Computed values

As measured, CaMn2O4 (orthorhombic, Pbcm) has an ordered moment of 3.6 μB (for Mn, 4.2 K). With DFT (PBEsol), we obtain for CaMn2O4 (I41/a, No. 88) (remark: not the ground state) a largest spin moment on one atom of 3.544 μB.
Experiment gives Pt3Mn (Pm-3m) a volume of 14.80 Å³/atom (diffraction). Calculations on L12 Pt3Mn (ISPIN = 1) with r2SCAN meta-GGA yield a volume of 14 Å³ per atom.
With r2SCAN meta-GGA, we obtain for rutile SnO2 (P42/mnm) an energy relative to the P63/mmc structure of -554.0 meV/atom.
With MACE-MPA-0 (machine-learned potential), we obtain for Li2SO (P63mc) (remark: without LO-TO splitting) a highest zone-center phonon of 718 cm⁻¹.
With DFT (PBE), we obtain for Ga3Al2N2As3 (R3m) (-2.25% uniaxial strain along [0001]) a mean transverse strain of 0.608 %.
With DFT-LDA, we obtain for RhBi2 (P21/c) (-1.5% biaxial strain in the (001) plane) a density of states within about 0.4 eV of the Fermi level of 0.368 states/eV per atom.
With MACE-MPA-0 (machine-learned potential), we obtain for Ni4SeTe3 (P-6m2, No. 187) a volume of 18 Å³ per atom.
When VAs (Pnma) is measured, the density is 6.28 g/cm³. Calculations on vanadium arsenide (P63/mmc, No. 194) with DFT (PBE) yield a density of 6.847 g/cm³, a mean distance to the nearest neighbour of 2.504 Å, a lattice constant a of 3.279 Å, a lattice constant c of 6.557 Å and a mean distance from the As site to its 6 nearest neighbours of 2.504 Å.
With DFT-LDA, we obtain for SrCaCu2O4 (P4/mmm, No. 123) (biaxial ε∥ = -3%, (110) plane) a density of states within about 0.2 eV of the Fermi level of 0.177 states/eV per atom.
With PET-OMat-S (machine-learned potential), we obtain for NiCuSn2 (P-6m2, No. 187) a bulk modulus of 90 GPa.
Calculations on orthorhombic copper germanide with SevenNet-0 (machine-learned potential) yield a volume of 13 Å³ per atom.
Experimentally, BaTiO3 (Pm-3m) has a volume of 12.89 Å³/atom (diffraction). With PBEsol+U, we obtain for cubic barium titanate (Pm-3m, No. 221) a volume of 13 Å³ per atom.